Computed values

1T-stannic selenide
functional: PBE+D3(BJ)
a-axis lattice constant: 3.841 Å
c-axis lattice parameter: 6.008 Å
mass density: 5.984 g/cm^3
average nearest-neighbor distance: 2.731 Å
smallest first-neighbour distance of selenium: 2.731 Å
distance from selenium to the furthest atom in its first coordination sphere: 2.731 Å
observed: a = 3.81, c = 6.14 Å (single crystal), density = 6.01 g/cm³ (trigonal)

orthorhombic iron tetraboride
functional: DFT (PBE)
a-axis lattice constant: 4.523 Å
unit-cell parameter b: 5.283 Å
c-axis lattice parameter: 3.003 Å
mass density: 4.585 g/cm^3
average nearest-neighbor distance: 1.765 Å
observed: a = 4.579, b = 5.298, c = 2.999 Å (orthorhombic Pnnm, single crystal X-ray diffraction, on the paper's own axes)

orthorhombic WTa in Imma
functional: DFT (PBE)
a-axis lattice constant: 3.234 Å
unit-cell parameter b: 4.562 Å
c-axis lattice parameter: 9.266 Å
mass density: 17.73 g/cm^3
average nearest-neighbor distance: 2.773 Å
shortest interatomic distance involving W: 2.748 Å

monoclinic ordered Sc₀.₅In₀.₅N in C2/m, -1% biaxial strain in the (001) plane
functional: DFT (PBEsol)
a-axis lattice constant: 10.60 Å
unit-cell parameter b: 3.204 Å
c-axis lattice parameter: 5.612 Å
mass density: 6.625 g/cm^3
average nearest-neighbor distance: 2.240 Å
smallest first-neighbour distance of scandium: 2.210 Å

orthorhombic Ti₂LaKO₆ in Amm2, -1% uniaxial strain along [100]
functional: DFT (PBEsol)
a-axis lattice constant: 7.726 Å
unit-cell parameter b: 5.515 Å
c-axis lattice parameter: 5.518 Å
mass density: 5.223 g/cm^3
average nearest-neighbor distance: 2.068 Å
smallest first-neighbour distance of potassium: 2.733 Å

alpha-gallium mononitride
functional: DFT (PBEsol)
a-axis lattice constant: 3.183 Å
c-axis lattice parameter: 5.185 Å
mass density: 6.113 g/cm^3
average nearest-neighbor distance: 1.946 Å
smallest first-neighbour distance of gallium: 1.946 Å
distance from gallium to the furthest atom in its first coordination sphere: 1.953 Å
observed: a = 3.19, c = 5.189 Å, density = 6.1 g/cm³ (298 K)

orthorhombic FeMn₅Ge₂ in Amm2
functional: DFT (PBEsol)
a-axis lattice constant: 4.102 Å
unit-cell parameter b: 5.096 Å
c-axis lattice parameter: 8.778 Å
mass density: 8.612 g/cm^3
average nearest-neighbor distance: 2.469 Å
smallest first-neighbour distance of manganese: 2.445 Å

rhombohedral Zr₃CN in R3c
functional: DFT (PBE)
a-axis lattice constant: 5.707 Å
c-axis lattice parameter: 15.95 Å
mass density: 6.637 g/cm^3
average nearest-neighbor distance: 2.284 Å
smallest first-neighbour distance of carbon: 2.303 Å
distance from carbon to the furthest atom in its first coordination sphere: 2.335 Å

sylvanite (AgAuTe₄), -4.5% biaxial strain in the (100) plane
functional: DFT (PBEsol)
a-axis lattice constant: 8.900 Å
unit-cell parameter b: 4.170 Å
c-axis lattice parameter: 9.648 Å
mass density: 9.043 g/cm^3
average nearest-neighbor distance: 2.793 Å
smallest first-neighbour distance of silver: 2.813 Å
observed: AgAuTe4 (P2/c): b = 4.478 Å (X-ray structure refinement, on the paper's own axes); unstrained AgAuTe4 (sylvanite, P2/c): density = 8.161 g/cm³

La2YAlO6 in P-6m2
functional: r2SCAN meta-GGA
a-axis lattice constant: 3.811 Å
c-axis lattice parameter: 12.06 Å
mass density: 5.362 g/cm^3
average nearest-neighbor distance: 2.111 Å

rhombohedral AlCuC₂O₆ in R3̄, +0.75% biaxial strain in the (0001) plane
functional: DFT (PBEsol)
a-axis lattice constant: 4.608 Å
c-axis lattice parameter: 14.79 Å
mass density: 3.855 g/cm^3
average nearest-neighbor distance: 1.449 Å
smallest first-neighbour distance of copper: 2.255 Å
distance from copper to the furthest atom in its first coordination sphere: 2.255 Å

rutile hafnium dioxide
functional: r2SCAN meta-GGA
a-axis lattice constant: 4.817 Å
c-axis lattice parameter: 3.206 Å
mass density: 9.397 g/cm^3
average nearest-neighbor distance: 2.078 Å
shortest interatomic distance involving Hf: 2.078 Å
observed: HfO2 (phase not stated): density = 10.2 g/cm³